First-principles data

zabuyelite (Li2CO3) (space group C2/c), +2.4% biaxial strain in the (001) plane
functional: GGA-PBEsol
remark: without LO-TO splitting
top zone-centre optical mode: 1463 cm^-1
expt.: unstrained Li2CO3 (C2/c): highest zone-centre phonon 1468 cm⁻¹ (powder, ATR infrared spectroscopy)

Be3HgO4 (space group Amm2)
functional: MACE-MPA-0 (machine-learned potential)
remark: without LO-TO splitting
top zone-centre optical mode: 928 cm^-1

2H-GaAs, -2% biaxial strain parallel to (101̄0)
functional: MACE-MPA-0 (machine-learned potential)
remark: without LO-TO splitting
top zone-centre optical mode: 252 cm^-1
expt.: GaAs (P63mc): highest zone-centre phonon 267 cm⁻¹ (nanostructure, Raman scattering at room temperature)

MnF₂, isolated sheet
functional: r2SCAN meta-GGA
remark: without LO-TO splitting
top zone-centre optical mode: 382 cm^-1

ordered W₀.₅Mo₀.₅Se₂, isolated sheet
functional: GGA-PBEsol
remark: without LO-TO splitting
top zone-centre optical mode: 343 cm^-1

monoclinic Sn₂Si₃GeSb₈ (space group Pm, monoclinic)
functional: PET-MAD-S 1.6 (machine-learned potential)
remark: without LO-TO splitting
top zone-centre optical mode: 362 cm^-1

trigonal Sc₂AlN₃ (space group P3̄m1, trigonal)
functional: r2SCAN meta-GGA
remark: without LO-TO splitting
top zone-centre optical mode: 720 cm^-1

W2SeTe3 (space group P3m1), +3.6% biaxial strain in the (0001) plane
functional: rVV10
remark: without LO-TO splitting
top zone-centre optical mode: 246 cm^-1

orthorhombic NbWCN (space group Pmm2, orthorhombic), -4.5% biaxial strain parallel to (010)
functional: PET-OMat-S (machine-learned potential)
remark: without LO-TO splitting
top zone-centre optical mode: 725 cm^-1

WSe₂, isolated sheet, biaxially strained in plane by +1%
functional: PET-OMat-S (machine-learned potential)
remark: without LO-TO splitting
top zone-centre optical mode: 297 cm^-1

tetragonal NaAgSe (space group P4/nmm, tetragonal), +0.75% biaxial strain parallel to (001)
functional: MACE-MPA-0 (machine-learned potential)
remark: without LO-TO splitting
top zone-centre optical mode: 162 cm^-1

ZnCl₂, isolated sheet, biaxially strained in plane by +2%
functional: revPBE+D3(BJ)
remark: without LO-TO splitting
top zone-centre optical mode: 266 cm^-1

hexagonal InCuSc₂O₄ (space group P6̄m2, hexagonal)
functional: GGA-PBE
remark: without LO-TO splitting
top zone-centre optical mode: 683 cm^-1

CsInHf2O6 (space group P4/mmm), at 6 GPa
functional: GGA-PBE
remark: without LO-TO splitting
top zone-centre optical mode: 872 cm^-1

trigonal SnSi₂Ge₃ (space group P3m1, trigonal), +1% uniaxial deformation along [0001]
functional: GFN1-xTB (tight binding)
remark: without LO-TO splitting
top zone-centre optical mode: 340 cm^-1

SiTiN2 (space group R-3m)
functional: SevenNet-l3i5 (machine-learned potential)
remark: without LO-TO splitting
top zone-centre optical mode: 836 cm^-1

tetragonal InLiO (space group P4/mmm, tetragonal), -1.5% biaxial strain parallel to (001)
functional: SevenNet-l3i5 (machine-learned potential)
remark: without LO-TO splitting
top zone-centre optical mode: 449 cm^-1

tetragonal ThRh₂Si₂ (space group I4/mmm, tetragonal), +1.2% biaxial strain parallel to (100)
functional: PET-OMat-S (machine-learned potential)
remark: without LO-TO splitting
top zone-centre optical mode: 366 cm^-1

tetragonal Na₂ScTa₂O₈ (space group P4/mmm, tetragonal)
functional: MACE-MPA-0 (machine-learned potential)
remark: without LO-TO splitting
top zone-centre optical mode: 822 cm^-1

tetragonal HfSiO₄ (space group I4̄m2, tetragonal), cell parameters taken from HfTiO₄
functional: SevenNet-l3i5 (machine-learned potential)
remark: without LO-TO splitting
top zone-centre optical mode: 651 cm^-1
expt.: unstrained HfSiO4 (I41/amd): highest zone-centre phonon 1022 cm⁻¹ (powder, Raman spectroscopy)

NbMo (space group Pm-3m)
functional: r2SCAN meta-GGA
remark: without LO-TO splitting
top zone-centre optical mode: 256 cm^-1

Li2ClF (space group P4/mmm), +3% uniaxial strain along [100]
functional: PET-OMAD-S (machine-learned potential)
remark: without LO-TO splitting
top zone-centre optical mode: 530 cm^-1

rhombohedral PbZnSeTe (space group R3m, rhombohedral)
functional: GGA-PBE
remark: without LO-TO splitting
top zone-centre optical mode: 169 cm^-1

cubic Sc₂PtLi (space group Fm3̄m, cubic)
functional: GGA-PBE
remark: without LO-TO splitting
top zone-centre optical mode: 373 cm^-1